Computed values

| Compound | Symmetry | System | Method | Remark | Result | experiment |
|---|---|---|---|---|---|---|
| tetragonal MgAg4P2 | P4_2/mnm | - | DFT-r2SCAN | without LO-TO splitting | highest Γ-point phonon frequency 391 cm-1 | - |
| monoclinic AgAl2S3I | Cm | - | DFT-r2SCAN | - | atomic volume 25 Å3/atom | - |
| cubic Fe3Ge | Pm-3m | -3% strain along [111], no Poisson relaxation | r2SCAN+SOC | - | density of states N(E) averaged over approximately EF ± 0.2 eV 0.411 states/eV per atom; maximum spin magnetic moment on a single atom 2.656 μ_B; maximum magnitude of the site-projected orbital moment 0.050 μ_B | unstrained Fe3Ge (Pm-3m): ordered moment 2.2 μB (for Fe, magnetization and Mossbauer spectroscopy) |
| tetragonal Pd5InGe | P4/mmm | - | MACE-MPA-0 (machine-learned potential) | - | formation energy per atom -0.5 eV per atom | - |
| orthorhombic NbRuIrCo | Pmmm | - | LAK | doubtful: it includes the strain energy of another functional's geometry | formation energy per atom -0.2 eV per atom | - |
| Ba2VO4 | I4/mmm | - | HSE03 | - | atomic volume 15 Å3/atom | - |
| orthorhombic SiS2 | Pnnm | - | AFQMC | - | cohesion energy 4.021 eV per atom | SiS2 (Ibam): cohesive energy 4.21 eV per atom (heats of formation) |
| trigonal Al3BAs3Sb | P3m1 | - | DFT-HSE06 | - | arithmetic mean of the Voigt and Reuss shear moduli 40.95 GPa; aggregate Young's modulus Y (VRH) 103.8 GPa; stiffness matrix element C11 122.6 GPa; stiffness matrix element C12 49.53 GPa; stiffness matrix element C13 37.09 GPa; stiffness matrix element C33 184.8 GPa | - |
| WTi3 | Cmmm | - | DFT-PBEsol | - | atomic volume 16 Å3/atom | - |
| hexagonal Ti4SiC2Sb | P-6m2 | - | DFT-r2SCAN | - | atomic volume 14 Å3/atom | - |
| rhombohedral Ag6P2O6SeS | R3 | - | DFT-PBEsol | doubtful | average electronic part of the relative permittivity 6.964; mean long-wavelength refractive index 2.639 | - |
| tetragonal Cs2TeCl4I2 | I4/mmm | pressurized to 4.5 GPa | DFT-PBEsol | without LO-TO splitting | highest Γ-point phonon frequency 286 cm-1 | - |
| ε-Ti2N | P42/mnm | -1% biaxial strain in the (110) plane | GFN1-xTB (tight binding) | - | elastic strain energy 1.429 meV per atom; mean in-plane normal stress in the tension-positive convention -1.969 GPa | - |
| tetragonal Hf3Fe2Ni | P4/mmm | - | DFT-r2SCAN | - | lattice parameter a 3.113 Å; cell length c 9.547 Å; volumetric mass density 12.67 g/cm3; mean nearest-neighbour (NN) spacing 2.710 Å; mean Hf–neighbor distance (8 nearest neighbors) 2.716 Å | - |
| rhombohedral Pb4SnS4Se | R-3m | - | MACE-MPA-0 (machine-learned potential) | - | formation energy per atom -0.5 eV per atom | - |
| rhombohedral RhAl | R-3m | - | DFT-r2SCAN | - | stiffness matrix element C33 379.7 GPa; stiffness matrix element C44 115.4 GPa; Voigt-Reuss-Hill Poisson ratio ν_VRH 0.269; longitudinal sound speed in the polycrystalline material 6.767 km/s; transverse acoustic velocity vT in polycrystalline form 3.804 km/s; Debye temperature from elastic constants 533.2 K | - |
| tetragonal W3MoGeSi7 | P4mm | - | rVV10 | - | formation energy per atom -0.2 eV per atom | - |
| trigonal ordered Mg0.75Zn0.25O | P3m1 | uniaxial strain ε = +2% along [0001] | DFT (LDA) | - | calculated direct band gap 2.050 eV | - |
| Nb5Mo3 | Cmmm | on the lattice of V5Mo3 | DFT-r2SCAN | - | mean nearest-neighbour (NN) spacing 2.593 Å; average nearest-neighbor distance at the 8-coordinate Nb site 2.639 Å | - |
| monoclinic ordered In0.75Al0.25Sb | Pm | - | HISS | - | calculated direct band gap 1.157 eV | - |
| trigonal Rb2LiRhBr6 | P-3m1 | - | DFT-HSE06 | - | calculated band gap Eg 3.0 eV | - |
| MoWIrNi | Fmmm | - | DFT-PBEsol | - | B0 311 GPa | - |
| MgTiAuZn | F-43m | - | DFT (LDA) | - | B0 130 GPa | - |
| TeSe2 | C2 | -2% uniaxial strain along [010] | r2SCAN+D3(BJ) | - | lowest q = 0 optical phonon frequency ν_opt (minus sign if imaginary) 104.9 cm-1 | - |